DFT results

vdW-DF-cx run on rhombohedral Sr2TeBr2 in R-3m finished: lowest zone-centre optic mode frequency (negative when imaginary) = 59.85 cm^-1
PET-MAD-S 1.6 (machine-learned potential) run on tetragonal InAuMg2S4 in I-42m, +1% equibiaxial strain in (001) finished: strain energy = 0.676 meV per atom, half-trace of the in-plane stress tensor (compression negative) = 0.462 GPa
hybrid DFT (HSE06) run on rhombohedral Zn3Pb2S5 in R3m finished: volume = 25.1 Å3/atom
DFT (r2SCAN) run on monoclinic Al2PtW4Nb in Pm finished: ΔHf = -0.10 eV per atom
RPA@r2SCAN run on cubic RuLaNaCsO6 in F-43m finished: ΔHf = -1.68 eV per atom
vdW-DF2 run on Nb2Ag in P4/nmm finished: near-Fermi-level density of states (DOS, window half-width ≈ 0.2 eV) = 0.917 states/eV per atom
DFT (r2SCAN) run on Hf2CS MAX phase finished: near-Fermi-level density of states (DOS, window half-width ≈ 0.2 eV) = 0.170 states/eV per atom, Voigt–Reuss–Hill shear modulus = 134.0 GPa, Young's modulus E in the Hill approximation = 324.6 GPa, C11 = 344.7 GPa, C12 = 91.20 GPa, C13 = 114.7 GPa
DFT (r2SCAN) run on tetragonal La2P in I4/mmm, -0.75% equibiaxial strain in (001) finished: cell parameter a = 4.359 Å, lattice constant c = 17.13 Å, D_calc = 6.301 g/cm³, avg. NN distance rNN = 3.107 Å, shortest center-to-vertex distance in the La coordination polyhedron = 3.082 Å, maximum first-shell La–neighbour separation r_max = 3.201 Å
PET-OMat-S (machine-learned potential) run on cubic Co2TiGe in Pm-3m finished: bulk modulus B0 = 158 GPa
rVV10 run on tetragonal InPd6V in P4/mmm finished: magnetic moment = 0.07 μB per atom
DFT (r2SCAN) run on Zr5Se8 in R-3m finished: calculated energy gap = 0.00 eV
MACE-MPA-0 (machine-learned potential) run on hcp Ta in P63/mmc finished: energy relative to the Cccm phase = 151.6 meV per atom
DSH run on rhombohedral SrGeF in R-3m finished: calculated lowest direct bandgap = 1.211 eV
LAK run on BaCaCdAs2 in Cmc21 finished: calculated energy gap = 1.25 eV
DFT (PBEsol) run on La2TiZnAs2O2 in P-4m2 finished: lowest zone-centre optic mode frequency (negative when imaginary) = 66.05 cm^-1
OFR2 run on MnP-type ZrTe in Pnma, +3% shear strain between [010] and [001] finished: near-Fermi-level density of states (DOS, window half-width ≈ 0.2 eV) = 0.410 states/eV per atom, strain energy = 3.345 meV per atom, shear component of the stress tensor = 1.474 GPa
hybrid DFT (HSE06) run on cubic CaZrO3 in Pm-3m finished: D_calc = 4.312 g/cm³, avg. NN distance rNN = 2.221 Å, cell parameter a = 4.102 Å, mean bond length between the Zr site and its 6 nearest neighbours = 2.051 Å; vs experiment: a = 4.02 Å (diffraction); CaZrO3 (perovskite type, Pnma): density = 4.621 g/cm³ (X-ray cell volume)
r2SCAN+D3(BJ) run on triclinic C4H8N10O8 in P-1, +1.5% equibiaxial strain in (001) finished: calculated energy gap = 2.86 eV
SevenNet-0 (machine-learned potential) run on monoclinic Zn2Pb4Se3Te3 in C2/m, P = 4.5 GPa finished: volume = 26.6 Å3/atom
DFT (r2SCAN) run on orthorhombic InNiY in Pnma finished: near-Fermi-level density of states (DOS, window half-width ≈ 0.4 eV) = 0.596 states/eV per atom, energy relative to the P-62m phase = 18.95 meV per atom
HSE06+D3 run on monoclinic C4OS5 in Pc finished: shortest center-to-vertex distance in the C coordination polyhedron = 1.208 Å, maximum first-shell C–neighbour separation r_max = 1.724 Å
DFT-LDA run on tetragonal HgCdTl4Si2Te8 in P-42m finished: CBM effective mass = 0.16 m₀
SevenNet-l3i5+D3(BJ) (machine-learned potential) run on Al2PbZrO6 in R3 finished: C44 = 61.88 GPa, ν_VRH = 0.282, polycrystalline P-wave velocity = 6.113 km s⁻¹, transverse wave speed cT in a polycrystalline solid = 3.368 km s⁻¹, Debye temperature from elastic constants = 504.4 K
vdW-DF3-opt2 run on triclinic C4H8N10S8 in P-1 finished: calculated energy gap = 0.97 eV